| Compound | Symmetry | lab value | Method | Result |
|---|---|---|---|---|
| Mn₂GaCrO₆ | P1 | - | r2SCAN+U | maximum local spin magnetic moment μ_spin within a sphere 3.37 Bohr magnetons |
| Ba₂ScMoO₆ | I4/mmm | - | r2SCAN+U | maximum local spin magnetic moment μ_spin within a sphere 0.51 Bohr magnetons |
| K₃USe₄ | P2/c | - | r2SCAN+rVV10 | maximum local spin magnetic moment μ_spin within a sphere 1.34 Bohr magnetons |
| Y₂MnRh₃Ge₄ | P4̄m2 | - | DFT-r2SCAN | maximum local spin magnetic moment μ_spin within a sphere 3.65 Bohr magnetons |
| Y₂CoNi | Amm2 | - | DFT-r2SCAN | maximum local spin magnetic moment μ_spin within a sphere 1.52 Bohr magnetons |
| Li₂CeNpS₄ | P2/m | - | DFT-r2SCAN | maximum local spin magnetic moment μ_spin within a sphere 3.64 Bohr magnetons |
| Mn₅Pd₄Pt | Pmmm | - | DFT-r2SCAN | maximum local spin magnetic moment μ_spin within a sphere 4.12 Bohr magnetons |
| V(C₄O₄)F·2H₂O | P2₁/c | - | r2SCAN+U+rVV10 | maximum local spin magnetic moment μ_spin within a sphere 1.50 Bohr magnetons; energy of the lowest competing magnetic order relative to the lowest altermagnetic order -19 meV per magnetic atom |
| GdNi₂P₂ | I4/mmm | - | DFT-r2SCAN | maximum local spin magnetic moment μ_spin within a sphere 7.03 Bohr magnetons |
| K₂Cu₃Zn(PO₄)₃F | P2₁/m | - | r2SCAN+U | maximum local spin magnetic moment μ_spin within a sphere 0.74 Bohr magnetons; avg. spin splitting (VBM − 1 eV to VBM) 0.010 eV; average spin splitting in the lowest 1 eV of unoccupied states 0.008 eV; energy of the lowest competing magnetic order relative to the lowest altermagnetic order 0.0 meV per magnetic atom |
| Ti₃NbMn | C2/m | - | DFT-r2SCAN | maximum local spin magnetic moment μ_spin within a sphere 2.54 Bohr magnetons |
| MnZn₆Ga₂ | C2/m | - | DFT-r2SCAN | maximum local spin magnetic moment μ_spin within a sphere 3.61 Bohr magnetons |
| Fr₂MnF₅ | P4/mmm | - | r2SCAN+U | maximum local spin magnetic moment μ_spin within a sphere 3.29 Bohr magnetons |
| CoHf6N4 | Cmcm | - | DFT-r2SCAN | maximum local spin magnetic moment μ_spin within a sphere 0.81 Bohr magnetons |
| Sn₂MoO₆ | P321 | - | r2SCAN+U | maximum local spin magnetic moment μ_spin within a sphere 1.13 Bohr magnetons |
| YCr₆Ge₆ | Amm2 | - | DFT-r2SCAN | maximum local spin magnetic moment μ_spin within a sphere 2.83 Bohr magnetons |
| K₃Mn₂S₄ | C2/c | - | r2SCAN+rVV10 | maximum local spin magnetic moment μ_spin within a sphere 3.80 Bohr magnetons; energy of the lowest competing magnetic order relative to the lowest altermagnetic order -126 meV per magnetic atom |
| TiRuGa | I4mm | - | DFT-r2SCAN | maximum local spin magnetic moment μ_spin within a sphere 0.55 Bohr magnetons |
| V6GaAl2 | P-1 | - | DFT-r2SCAN | maximum local spin magnetic moment μ_spin within a sphere 0.81 Bohr magnetons |
| Ti₄NiAu | P4/mmm | - | DFT-r2SCAN | maximum local spin magnetic moment μ_spin within a sphere 0.29 Bohr magnetons |
| Gd2C2BrCl | Cm | - | r2SCAN+rVV10 | maximum local spin magnetic moment μ_spin within a sphere 6.90 Bohr magnetons |
| Zr₂V₃Al | R3̄m | - | DFT-r2SCAN | maximum local spin magnetic moment μ_spin within a sphere 1.35 Bohr magnetons |
| Y13Ru2 | P-1 | - | DFT-r2SCAN | maximum local spin magnetic moment μ_spin within a sphere 0.12 Bohr magnetons |
| Na2CdNiF6 | P21/c | - | r2SCAN+U | maximum local spin magnetic moment μ_spin within a sphere 1.75 Bohr magnetons; avg. spin splitting (VBM − 1 eV to VBM) 0.012 eV; average spin splitting in the lowest 1 eV of unoccupied states 0.009 eV; energy of the lowest competing magnetic order relative to the lowest altermagnetic order -0.2 meV per magnetic atom |
| CoRhSb₂ | Pmma | - | DFT-r2SCAN | maximum local spin magnetic moment μ_spin within a sphere 0.96 Bohr magnetons; energy of the lowest competing magnetic order relative to the lowest altermagnetic order -14 meV per magnetic atom |
| Nb₂V₃Mn | R3̄m | - | DFT-r2SCAN | maximum local spin magnetic moment μ_spin within a sphere 0.83 Bohr magnetons |
| Sr2CoWO6 | C2/m | Sr2CoWO6 (P21/c): ordered moment = 2.35 μB (powder, for Co, 4 K, neutron diffraction) | r2SCAN+U | maximum local spin magnetic moment μ_spin within a sphere 2.62 Bohr magnetons |
| alpha-AgF2 | Pbca | ordered moment = 0.7 μB (powder, for Ag, neutron diffraction) | DFT-r2SCAN | maximum local spin magnetic moment μ_spin within a sphere 0.48 Bohr magnetons; avg. spin splitting (VBM − 1 eV to VBM) 0.030 eV; average spin splitting in the lowest 1 eV of unoccupied states 0.015 eV |
| MgVGe | P4/nmm | - | DFT-r2SCAN | maximum local spin magnetic moment μ_spin within a sphere 1.11 Bohr magnetons |
| Ba2CeReO6 | C2/m | - | r2SCAN+U | maximum local spin magnetic moment μ_spin within a sphere 1.24 Bohr magnetons |
| Fe₃Ni₂Ir₄ | C2/m | - | DFT-r2SCAN | maximum local spin magnetic moment μ_spin within a sphere 3.03 Bohr magnetons |
| Mg₃CoPt₁₂ | P4/mmm | - | DFT-r2SCAN | maximum local spin magnetic moment μ_spin within a sphere 2.35 Bohr magnetons |